* MgB2S4 (100) surface [I4/m], 13.5 Å slab: r²SCAN calculated smallest direct gap 2.569 eV
* Ba2Zn2SiSn (11-20) surface [P-6m2], 9.0 Å slab: HSE06 calculated smallest direct gap 0.519 eV
* Sr2TeBr2 [R-3m]: HSEsol+SOC calculated smallest direct gap 3.614 eV
* thallium trifluoride [Pnma]: HSEsol calculated smallest direct gap 3.140 eV
* Ba2CN2I2 [C2/m], (010) surface, 11.9 Å film: HISS (remark: doubtful: the cells may differ in a second way, such as a distortion that only some of them made, so their differences needn't come from the stated change) calculated smallest direct gap 4.608 eV
* Ag2RaSiSe4 (010) surface [I222], 10.9 Å slab: HSE06 calculated smallest direct gap 2.059 eV
* ZnMg4Se5 (100) surface [I-4m2], 6.2 Å slab: PBEsol calculated smallest direct gap 2.329 eV
* YPdAs [Pnma], (100) surface, 3.5 Å film: HISS+SOC calculated smallest direct gap 0.467 eV
* AgBiOSe [P4/nmm], (101) surface, 11.0 Å film: r²SCAN calculated smallest direct gap 0.555 eV
* Hg2Cd2STe3 (010) surface [Cm], 4.5 Å slab: HISS calculated smallest direct gap 2.597 eV
* SnCdS2 (11-20) surface [P63mc], 9.9 Å slab: HISS calculated smallest direct gap 2.382 eV
* AuSrP (001) surface [P213], 13.1 Å slab: PBEsol (remark: doubtful: the gap is so narrow that the bands may be crossed or inverted) calculated smallest direct gap 0.510 eV
* sodium peroxide (11-20) surface [P63/mmc], 9.2 Å slab: PBEsol calculated smallest direct gap 1.548 eV
* RhKSe2 (11-20) surface [R-3m], 9.6 Å slab: rev-vdW-DF2 (remark: doubtful: the gap is so narrow that the bands may be crossed or inverted) calculated smallest direct gap 0.163 eV
* AlSCl [P3m1]: HSE06+D3 calculated smallest direct gap 5.176 eV
* Si4CGe3 (11-20) surface [P3m1], 7.4 Å slab: vdW-DF2 calculated smallest direct gap 0.730 eV
* Fr2AgAuCl6 [I4/mmm], (100) surface, 7.2 Å film: HISS calculated smallest direct gap 3.138 eV
* ZnMgTe2 (010) surface [Pna21], 17.7 Å slab: PBEsol calculated smallest direct gap 2.107 eV
* Li2HgSiSe4 [I-42m]: HSE06 calculated smallest direct gap 2.308 eV, hole mass (harmonic mean over directions) 1.548 m_e
* K4HgP2 [R-3m]: r²SCAN calculated smallest direct gap 1.367 eV
* LaSbP2 [Cm], (010) surface, 7.9 Å film: PBEsol (remark: doubtful: the gap is so narrow that the bands may be crossed or inverted) calculated smallest direct gap 0.075 eV
* SnTeS4 [Pmn21], 2D sheet, 1-layer-thick film: HISS calculated smallest direct gap 1.809 eV, hole mass (harmonic mean over directions) 0.477 m_e
* Cu2ZnI4 [I-42m], (101) surface, 21.3 Å film: PBEsol calculated smallest direct gap 1.887 eV; vs lab value: Cu2ZnI4 (I-42m): band gap 3.1 eV (film, optical absorption)
* Sn3Se3S [P21/m], sheet, 1 layer: HSE06 calculated smallest direct gap 1.217 eV